First-principles data

DFT (PBEsol) predicts that the (100) surface of Cr3Fe4 [C2/m] (8.3 Å film) (remark: doubtful) has a surface energy of 3.71 J m⁻². mBJ predicts that ordered Sc0.25Al0.75N [Pm] has a calculated maximum gap around the Fermi energy of 4.763 eV and a calculated occupied-unoccupied gap of 4.763 eV. SevenNet-0 (machine-learned potential) predicts that a neutral C vacancy (site 1 of 5) in HfTa2Nb2C5 [Cm] (30-atom cell, from the pure elements) has an E_f of 0.88 eV. DFT (PBEsol) gives Li7Sn2 [Cmmm] a DOS near E_F (about ±0.4 eV) of 0.167 states/eV per atom. PBE+D3(BJ) predicts that CdI2-type tin(IV) selenide has a V/N of 25.6 Å^3/atom. Experiment gives it a volume of 25.64 Å³/atom (diffraction). DFT (PBEsol) predicts that a neutral vacancy on the strontium sublattice (V(Sr)) in Sr2GaSbO6 [P4/mbm] (periodic cell with 40 atoms) has a mean outward NN displacement Δr around the defect of 0.120 angstrom and a largest host-atom relaxation distance of 0.151 angstrom. PET-OMAD-S (machine-learned potential) gives In6AsP2Sb3 [P31m] an E_form of -0.09 eV atom⁻¹. PBE+D3(BJ) predicts that a neutral vacancy on the tungsten sublattice (V(W)) in WZrS4 [P-6m2] (24-atom supercell, referenced to the pure elements) has an E_f of 5.91 eV. DFT (PBEsol) predicts that TaNb2AlCN3 [Pmm2] (remark: doubtful: it includes the strain energy of another functional's geometry) has a ΔH_mix relative to Nb3AlCN3 (Pmm2) and Ta3AlCN3 (Pmm2) of 7.690 meV atom⁻¹. SevenNet-l3i5 (machine-learned potential) predicts that RuNiSnSi [Pmn2_1] has an incompressibility of 148 GPa. r2SCAN+D3(BJ) gives monoclinic hafnium dioxide [P2_1/c] an E_form of -3.84 eV atom⁻¹. Measurements on it find a formation enthalpy of -1113 kJ/mol (monoclinic, 298 K). DFT (r2SCAN) gives a neutral vacancy on the nitrogen sublattice (V(N)) (next to 3 Ge) in ordered Si1.5Ge1.5N4 [R3] (28-atom supercell, referenced to the pure elements) (remark: doubtful: it includes the strain energy of another functional's geometry) an E_f of 2.99 eV. DFT (PBE) predicts that the (110) surface of B2 CuZn (6.3 Å thin film) has a surface energy of 1.06 J m⁻². revTPSS gives a niobium substitutional on tantalum (Nb(Ta)) in YTaW4 [F-43m] (site fraction 1/4) (remark: doubtful: it includes the strain energy of another functional's geometry) a substitutional energy of 0.01 eV. DFT (PBEsol) predicts that the (11-20) surface of WC-type niobium mononitride (4.4 Å thin film) has a DOS near E_F (about ±0.2 eV) of 0.820 states/eV per atom. DFT (PBEsol) predicts that the (11-20) surface of In3P2As [P3m1] (8.3 Å thin film) has an EA of 3.83 eV. DFT (PBEsol) gives BiSeI (bismuth selenide iodide) [Pnma] a calculated minimum direct band gap of 1.491 eV. Measurements on BiSeI (Pnma) find a smallest direct gap of 1.39 eV (film, room-temperature photoluminescence peak). PBE+D3(BJ) gives a phosphorus substitutional on oxygen (P(O)) (next to 3 Sn) in HfSnO4 [P-3m1] (site fraction 1/16) a net spin magnetic moment per cell of 1 Bohr magnetons and a maximum atom-resolved spin moment of 0.282 Bohr magnetons. DFT-LDA gives the (11-20) surface of PbSi5 [P3m1] (4.0 Å thin film) (remark: doubtful: it includes the strain energy of another functional's geometry) a surface energy of 1.01 J m⁻². SCAN predicts that a 2D slab of HfTe2 (hafnium(IV) telluride) [P-3m1] (3-layer stack) has a DOS near E_F (about ±0.2 eV) of 0.236 states/eV per atom. DFT (PBE) gives a neutral vacancy on the carbon sublattice (V(C)) (next to 3 Si and 1 Ta) in TaSiC2 [R3m] (periodic cell with 28 atoms) a DOS near E_F (about ±0.4 eV) of 0.342 states/eV per atom. optB88-vdW predicts that a neutral vacancy on the cesium sublattice (V(Cs)) in CsSi (cesium monosilicide) [Cmcm] (periodic cell with 36 atoms) (remark: doubtful) has a DOS near E_F (about ±0.4 eV) of 0.513 states/eV per atom. DFT (r2SCAN) predicts that the (111) surface of body-centered cubic potassium metal (12.1 Å thin film) (remark: doubtful: it includes the strain energy of another functional's geometry) has a surface energy of 0.15 J m⁻². Experiment gives K (Im-3m) a mean surface energy of 0.12 J/m². DFT (PBEsol) predicts that the (110) surface of L10 PdNi [P4/mmm] (3.8 Å thin film) has a work function Φ of 5.16 eV.